At the GGA-PBE level, alpha-SnS (space group Pnma) shows a volume of 25.5 Å^3/atom. Experimentally, SnS (Pnma) has a volume of 24.31 Å³/atom (diffraction).